{"compound": "Eu4O3Cl2", "space_group": "P-3m1", "method": "DFT (PBE)", "largest atomic moment [μB]": 6.47, "magnetisation [T]": 0.00, "size of the spin polarisation at Fermi level [%]": 0.0, "lead of parallel spins over the best other order [meV per magnetic atom]": -3}
{"compound": "tetragonal MgRuO4", "space_group": "I41md, no. 109", "method": "r2SCAN meta-GGA", "remark": "the magnetic order is undecided", "largest atomic moment [μB]": 0.90, "magnetisation [T]": 0.36, "size of the spin polarisation at Fermi level [%]": 100, "lead of parallel spins over the best other order [meV per magnetic atom]": 0.3}
{"compound": "hexagonal GdNiP", "space_group": "P63/mmc, no. 194", "method": "r2SCAN meta-GGA", "largest atomic moment [μB]": 7.12, "magnetisation [T]": 1.64, "size of the spin polarisation at Fermi level [%]": 39, "lead of parallel spins over the best other order [meV per magnetic atom]": 39}
{"compound": "orthorhombic LiTi2Cl6", "space_group": "Fdd2, no. 43", "method": "DFT (PBE)", "largest atomic moment [μB]": 1.11, "magnetisation [T]": 0.17, "lead of parallel spins over the best other order [meV per magnetic atom]": 16}
{"compound": "monoclinic Ag2Fe2TeSe3", "space_group": "C2, no. 5", "method": "r2SCAN meta-GGA", "largest atomic moment [μB]": 3.43, "magnetisation [T]": 0.00, "lead of parallel spins over the best other order [meV per magnetic atom]": -408}
{"compound": "MnRhSb", "space_group": "P4/nmm", "method": "DFT (PBE)", "largest atomic moment [μB]": 3.63, "magnetisation [T]": 0.81, "size of the spin polarisation at Fermi level [%]": 16, "lead of parallel spins over the best other order [meV per magnetic atom]": 61, "measured": "MnRhSb (C1_b half-Heusler, F-43m): saturation moment per atom = 1.21 μB"}
{"compound": "orthorhombic NiCo2O4", "space_group": "Imma, no. 74", "method": "HSE06 hybrid DFT", "largest atomic moment [μB]": 2.48, "magnetisation [T]": 0.35, "measured": "NiCo2O4 (spinel, Fd-3m): saturation moment per atom = 0.179 μB"}
{"compound": "BeVN2", "space_group": "P63mc", "method": "r2SCAN meta-GGA", "remark": "the magnetic order is undecided", "largest atomic moment [μB]": 0.64, "magnetisation [T]": 0.33, "size of the spin polarisation at Fermi level [%]": 71, "lead of parallel spins over the best other order [meV per magnetic atom]": 1}
{"compound": "Ag2RuSbO6", "space_group": "C2", "method": "r2SCAN meta-GGA", "largest atomic moment [μB]": 1.46, "magnetisation [T]": 0.00, "lead of parallel spins over the best other order [meV per magnetic atom]": -45.8}
{"compound": "tetragonal EuCo2Ge2", "space_group": "I4/mmm, no. 139", "method": "r2SCAN meta-GGA", "largest atomic moment [μB]": 6.72, "magnetisation [T]": 0.99, "size of the spin polarisation at Fermi level [%]": 47, "lead of parallel spins over the best other order [meV per magnetic atom]": 0.0}
{"compound": "monoclinic Sc6BeP", "space_group": "P21/m, no. 11", "method": "r2SCAN meta-GGA", "largest atomic moment [μB]": 0.27, "magnetisation [T]": 0.22, "size of the spin polarisation at Fermi level [%]": 8, "lead of parallel spins over the best other order [meV per magnetic atom]": 8}
{"compound": "triclinic FePdF5", "space_group": "P-1, no. 2", "method": "r²SCAN+U", "largest atomic moment [μB]": 3.97, "magnetisation [T]": 0.39}
{"compound": "tetragonal LuMn2Rh4Sn", "space_group": "P4/mmm, no. 123", "method": "r2SCAN meta-GGA", "largest atomic moment [μB]": 4.08, "magnetisation [T]": 0.88, "size of the spin polarisation at Fermi level [%]": 6, "lead of parallel spins over the best other order [meV per magnetic atom]": 48}
{"compound": "monoclinic Cu3Ga4AlO12", "space_group": "Cm, no. 8", "method": "r2SCAN meta-GGA", "largest atomic moment [μB]": 1.04, "magnetisation [T]": 0.00, "lead of parallel spins over the best other order [meV per magnetic atom]": -12}
{"compound": "LiCeNi4As4", "space_group": "Cmmm", "method": "r2SCAN meta-GGA", "largest atomic moment [μB]": 0.86, "magnetisation [T]": 0.06, "size of the spin polarisation at Fermi level [%]": 14}
{"compound": "rhombohedral NaLi2MoF6", "space_group": "R3, no. 146", "method": "r²SCAN+U", "remark": "the magnetic order is undecided", "largest atomic moment [μB]": 1.74, "magnetisation [T]": 0.30, "lead of parallel spins over the best other order [meV per magnetic atom]": 0.0}
{"compound": "tetragonal Ti5FeSb2", "space_group": "I4/mcm, no. 140", "method": "r2SCAN meta-GGA", "largest atomic moment [μB]": 2.29, "magnetisation [T]": 0.21, "size of the spin polarisation at Fermi level [%]": 17}
{"compound": "rhombohedral BaNi3V2O8(OH)2", "space_group": "R-3m, no. 166", "method": "r²SCAN+U+rVV10", "remark": "the magnetic order is undecided", "largest atomic moment [μB]": 1.66, "magnetisation [T]": 0.11, "lead of parallel spins over the best other order [meV per magnetic atom]": 0.0}
{"compound": "rhombohedral CaCoF6", "space_group": "R-3, no. 148", "method": "r2SCAN meta-GGA", "largest atomic moment [μB]": 0.81, "magnetisation [T]": 0.11, "lead of parallel spins over the best other order [meV per magnetic atom]": 467}
{"compound": "hexagonal ScCo3B2", "space_group": "P6/mmm, no. 191", "method": "r2SCAN meta-GGA", "largest atomic moment [μB]": 0.54, "size of the spin polarisation at Fermi level [%]": 5}
{"compound": "trippkeite (CuAs2O4)", "method": "r2SCAN meta-GGA", "largest atomic moment [μB]": 0.69, "magnetisation [T]": 0.11, "lead of parallel spins over the best other order [meV per magnetic atom]": 1, "measured": "saturation moment per atom = 0.15 μB (tetragonal trippkeite (schafarzikite type), 1.85 K, SQUID magnetization)"}
{"compound": "monoclinic K2MnV2O7", "space_group": "C2/m, no. 12", "method": "r²SCAN+U", "remark": "the magnetic order is undecided", "largest atomic moment [μB]": 4.18, "magnetisation [T]": 0.31, "lead of parallel spins over the best other order [meV per magnetic atom]": -0.2}
{"compound": "tetragonal VMoF6", "space_group": "P4/mmm, no. 123", "method": "r²SCAN+U+rVV10", "largest atomic moment [μB]": 1.65, "magnetisation [T]": 0.00, "lead of parallel spins over the best other order [meV per magnetic atom]": -59.9}
{"compound": "trigonal SrV2F6", "space_group": "P-31m, no. 162", "method": "r²SCAN+U", "largest atomic moment [μB]": 2.27, "magnetisation [T]": 0.00, "lead of parallel spins over the best other order [meV per magnetic atom]": -26}